First-principles data

At the r2SCAN+rVV10//rev-vdW-DF2 level, cyclo[C(C(CH2)(CH3))CHCHC(CH3)CHCH]* → cyclo[C(C(CH)(CH3))CHCHC(CH3)CHCH]* + H* on Ru(0001) (remark: the same calculation in rev-vdW-DF2 missed its lab check) shows an activation energy from the adsorbed reactant of 0.46 eV and an apparent activation barrier, referenced to the gas-phase reactant of -4.11 eV.
According to DFT (r2SCAN), sigma-5 (310)[001] symmetric tilt grain boundary in fcc Ir with Th impurity (0.94 nm² per solute atom) (remark: this method missed its lab check) has a solute binding energy at the most stable site relative to a substitutional site in bulk Ir, negative if bound of -3.96 eV.
At the ωB97X-D3(BJ) level, gaseous NbCl5(AsH3)⁺ (doublet, in loosely held pieces, cation of: (arsine)pentachloroniobium) (remark: DFT may falsely share the charge between the ion's pieces) shows a shortest Nb–Cl distance of 2.214 angstrom and a distance between the niobium and arsenic atoms of 4.265 angstrom.
At the HSE06 on r2SCAN+rVV10 geometries level, (Ca, O)-codoped zb-Al0.67Sc0.33N (Ca on 2.08% of cation sites, O on 2.08% of anion sites) (fully relaxed, single Al31Sc16CaN47O SQS) (remark: this method missed its lab check) shows a calculated energy band gap (counting any defect levels) of 3.67 eV.
According to r2SCAN+rVV10//rev-vdW-DF2, the reaction Al(C2H5)(Cp)* → Al(Cp)* + C2H5* on Al/Rh-terminated RhAl(110) (remark: this method puts whole depositions too far uphill) has a reaction energy with each species adsorbed separately of 0.34 eV.
At the HSE06 ΔSCF on r2SCAN geometries level, an In atom (neighbours O at 2.10, 2.11, 2.16, 2.17 and 2.22 Å; nearest metal In at 3.15 Å; 2.14 Å from the defect) at an O vacancy (charge +2; the missing O was bonded to 4 In; nearest metals In at 2.1 Å, In at 2.5 Å, In at 2.6 Å, In at 2.7 Å and Zn at 3.6 Å) in amorphous indium gallium zinc oxide with an atomic ratio of In:Ga:Zn = 2:1:1 (remark: not checked against measurements; a learned potential made the glass; without the cell's charged background, about 0.2 eV higher per unit of positive charge) shows an In 3d core-level binding energy shift relative to the In average in the defect-free film of 0.57 eV.
At the ωB97M-V//ωB97X-D3(BJ) level, the gas-phase dissociation VCl⁻ → V + Cl⁻ (remark: not checked against measurements; a ground state's spin is unsure) shows a ΔE_diss(0 K) of 1.86 eV.
According to r2SCAN-D4//ωB97X-D3(BJ), bond scission in a free IrBr(CO) molecule to form IrBr and CO (remark: not checked against measurements) has a ΔE_diss(0 K) of 2.90 eV.
According to LAK on r2SCAN geometries, an O atom (bonded to 1 In, 1 Ga and 1 Zn; 2.42 Å from the defect) at interstitial H (charge -1; as a hydroxyl; nearest metals Zn at 2.5 Å, In at 2.5 Å, In at 2.7 Å, Zn at 2.7 Å and Zn at 2.8 Å) in amorphous InGaZnO4 quenched at 270 K/ps (remark: such values missed their lab check; a learned potential made the glass; the structure isn't a minimum in HSE06; it may ionize in a larger cell; metals trap two of the electrons, and in HSE06 such forms are almost never as stable as charge +1; includes a lasting rearrangement of the glass) has a ¹⁷O quadrupole coupling C_Q (eQV_zz/h) of 4.75 MHz.
At the r2SCAN on HSE06 geometries level, a C_Si center in beta-trisilicon tetranitride (P6_3/m, hexagonal) (charge -1, spin 1/2, about C1 symmetry, nucleus: N with 1 C at 1.44 Å and 2 Si at 1.75 to 1.76 Å, 1.44 Å from the atom with the most spin) (remark: this charge is never the stable one; in a test radical the isotropic part was over 25% off the all-electron value) shows a ¹⁴N isotropic hyperfine coupling constant of -1.62 MHz and a dipolar hyperfine coupling T of ¹⁴N (A∥ = A_iso + 2T) of 2.54 MHz.
According to CCSD(T)//ωB97X-D3(BJ), NCO⁻ formation from BCl2(NCO) by gas-phase DEA with loss of neutral BCl2 (remark: not checked against measurements) has a thermochemical onset at 0 K of 2.09 eV.
According to optB88-vdW//rev-vdW-DF2, the reaction 2 MoO2Cl2(g) + 8 HCOOH(g) → Mo(s) + MoCl4(g) + 8 CO2(g) + 4 H2(g) + 4 H2O(g) (remark: this method missed its lab check, putting depositions too far uphill) has an electronic energy of reaction of 0.61 eV, a free energy of reaction, ΔGr, at 200 °C and a partial pressure of 1 bar for each gas of -4.09 eV, a free energy of reaction, ΔGr, at 300 °C and a partial pressure of 1 bar for each gas of -4.90 eV and a free energy of reaction, ΔGr, at 400 °C and a partial pressure of 1 bar for each gas of -5.72 eV.
According to r2SCAN+rVV10, a free-standing (001) film of 6 cation layers cut from brookite (Pbca) TiO2 (indexed on a 9.2 × 5.4 × 5.1 Å cell, with 5 H2O taken up on each face per 50 Å² cell) (remark: not checked against measurements; some molecules are loosely bound and turn easily; sensitive to the arrangement of H) has a ⟨M–O⟩ bond length of 2-coordinated O at the higher-vacuum-level termination of 1.83 angstrom, an avg. O Bader charge (bound to 2 cations, higher-E_vac face) of -1.09 e, a ⟨M–O⟩ bond length of 3-coordinated O at the higher-vacuum-level termination of 1.96 angstrom, an avg. O Bader charge (bound to 3 cations, higher-E_vac face) of -1.18 e, an average bond distance d_avg on the higher-vacuum-level face for OH coordinated by 1 cation of 1.93 angstrom and an average OH Bader charge on the termination with the higher vacuum level (species bound to 1 cation) of -0.63 e.
At the r2SCAN+rVV10 level, a surface W atom (bonded to 10 W, and to F of the adsorbate; level with the adsorbate-free surface's top heavy atom; one of 4 alike) beside intact adsorbed MoF6 on clean W(110) (surface coverage 0.88 nm⁻²) (remark: partly dissociated, with a bond stretched by over 18%; at best metastable, as a reacted form is lower) shows a shortest W–W bond length of 2.69 angstrom, a length of the longest tungsten–tungsten bond of 3.29 angstrom and a r(W_surf–F_ads) of 2.14 angstrom.
According to r2SCAN+rVV10, Gd-substituted m-phase Hf0.5Zr0.5O2 (P21/c) with a Gd cation fraction of 6.25% and a compensating O-vacancy fraction of 1.56% (coherent with the (001) plane of the polar phase at -2% biaxial strain, in its own most stable orientation, one SQS supercell (Hf15Zr15Gd2O63)) (remark: not checked against measurements) has a mean static k value at fixed strain of 17.4, a static ε^S33 in the film frame, long axis along the normal and twofold axis in the plane of 15.3, an orientationally averaged ε∞ of 4.69, a smallest principal static relative permittivity, strain-clamped of 15.0, an intermediate principal low-frequency dielectric constant at constant strain, ionic plus electronic of 18.3 and a highest principal static relative permittivity at constant strain of 19.1.
According to hybrid DFT (HSE06), t-phase HfO2 (space group P42/nmc) with 12.5 cation% Y and 12.5 cation% Nb (fully relaxed, single Hf24Y4Nb4O64 SQS) (remark: not checked against measurements; the tetragonal cell is distorted, and is tetragonal only on average) has a minimum pseudocubic lattice parameter of 5.093 angstrom, a bpc (apc ≤ bpc ≤ cpc) of 5.109 angstrom and a longest cell edge in the pseudocubic setting of 5.184 angstrom.
At the RPBE at r2SCAN's lattice level, C on O's site next to Ta on Hf's site in HfO2 (Pca21) (charge -1, at a 4-fold site of O, C1 symmetry) shows a bond length r(C–Ta) in the defect centre of 1.940 angstrom.
At the rev-vdW-DF2 level, HI on (010)-oriented ScSi with a mixed Sc/Si terminating layer (crystal axes chosen so that c < a < b) (remark: this method missed its lab check) shows an adsorption energy (negative values indicate binding) of -0.70 eV.
At the rev-vdW-DF2 level, atomic N adsorbed on Si-terminated NiSi2(111) (remark: this method missed its lab check) shows a ΔE_form (ref. NH3(g) and H2(g)) of 1.39 eV.
At the DFT (r2SCAN) level, Sc-doped wurtzite AlN with Sc on 50% of cation sites ((0001) film, +2% biaxial strain, one Al24Sc24N48 SQS) (remark: not checked against measurements) shows an a-axis lattice parameter of 3.444 angstrom and a c of 4.665 angstrom.
At the rev-vdW-DF2 level, the band of the rock of CH3 bonded to N (the 3rd highest in wavenumber of 3 such; 2 modes per cell) at the reacting site after the step SiMe3(NMe2) → SiMe3* + NMe2* on clean (100) face of silicon with p(2×2)-ordered buckled dimers (simulation cell of 1.2 nm²) (remark: the product may have lower forms) shows an intensity-weighted harmonic frequency ΣI_iω_i/ΣI_i of 1052 1/cm.
According to PBE0-D3(BJ)//ωB97X-D3(BJ), electron-impact ion-pair formation from gas-phase As(CF3)3 producing As(CF3)2⁻ and CF3⁺ (remark: not checked against measurements) has a thermochemical onset at 0 K of 9.10 eV.
At the RPBE level, Ta at the coincidence interface of Cu(111) with Ta-terminated WC-type TaN(0001) (one solute per 0.66 nm² of interface, lattice-matched at 4:3 surface cells with a 30° twist, mismatch strain of -0.6% and -0.6% taken up by TaN) (remark: the same calculation in r2SCAN missed its lab check; an idealized interface, with no sites tried inside the TaN; the conductor would break within itself first) shows a Rice-Wang change in cleavage work per impurity atom (negative when embrittling), impurity left on the TaN side of the cleaved interface of 0.88 eV.
According to RPBE on r2SCAN geometries, substitutional In solute on the Ti site at the (0001) deformation fault (I2) in titanium (P6_3/mmc, hexagonal) (remark: not checked against measurements) has a segregation energy at the site closest to the fault plane (negative = bound) of -0.359 eV.
At the B3LYP-D4/C-PCM level, the aqueous cleavage of the Si-O bond of Si(OH)3-OSi(OH)3 (a cluster model of SiO2) by water (helped by NH4⁺) (3 extra explicit H2O, [etchant] = 1 M, associative pathway) (remark: this method missed its lab check) shows a free energy difference at 25 °C between the two points that fix the ωB97M-V barrier (upper minus lower) of 81.1 kJ mol⁻¹.
According to PBEsol + non-self-consistent spin-orbit coupling on rescaled r2SCAN geometries, tantalum(III) nitride (P-6m2, hexagonal) (remark: not checked against measurements) has a bulk Sharvin conductance per unit area in the [1-100] direction at 300 K of 0.0190 ×10¹⁵ S/m².
According to harmonic transition-state theory on RPBE//rev-vdW-DF2, the reaction TiCp2* → Ti(cyclo[CCHCHCHCH])(Cp)* + H* on Al-terminated Al3Ti(110) (remark: a bond is so stretched that an adsorbate may be little more than its pieces; the barrier may be too low, as DFT didn't follow the whole path) has a base-10 logarithm of the forward reaction rate constant in s⁻¹ at 200 °C of 4.3, a base-10 logarithm of the forward reaction rate constant in s⁻¹ at 300 °C of 5.8 and a base-10 logarithm of the forward reaction rate constant in s⁻¹ at 400 °C of 6.8.
At the DFT (PBEsol) level, layered hexagonal GaN alloyed with La (16.7% of the cation sublattice), flat layers imposed (lattice-matched in plane to wurtzite (0001), biaxially strained by -3%, one SQS supercell (Ga40La8N48)) (remark: not checked against measurements) shows an energy referenced to the wurtzite film of 412.3 meV per formula unit.
At the r2SCAN + Landauer transport level, S substituting for Ti at the (011) twin boundary in C54 TiSi2 (0.88 solute atoms per nm², with a the shortest axis and c the longest) (remark: this method missed its lab check on pure metals' clean boundaries; may not be converged) shows a ΔRA relative to the clean boundary of 0.329 fΩ m², a Sharvin-corrected specific resistance of 1.16 fΩ m², a mean electron reflection probability of 41.5 % and a ballistic Landauer conductance per unit area of 0.3585 ×10¹⁵ S/m².
At the ωB97M-V/SMD//B3LYP-D4 level, the first intermediate in the aqueous cleavage of the Si-N bond of Si(OPO(OH)2)(OH)2-NHSiH3 (a cluster model of nitride in phosphoric acid) by acid hydrolysis with H3O⁺ (3 further explicit waters, etchant at 1 mol/L, associative path; at this point: adduct) shows a WBI(Si–N_leaving) of 0.47, a net atomic charge of the silicon centre from intrinsic atomic orbitals of 1.88 e and an IAO partial charge of the leaving nitrogen atom of -0.94 e.
At the DFT (PBEsol) level, Heusler LuCu2In (Fm-3m) shows an a-axis length of 6.4478 angstrom. Experiment gives it a = 6.509 Å (diffraction).
According to B2GP-PLYP-D3(BJ)//ωB97X-D3(BJ), the gas-phase dissociation CO(OH)2 → C(OH)2 + O (parent molecule: carbonic acid) (remark: not checked against measurements) has a ΔE_diss(0 K) of 6.69 eV.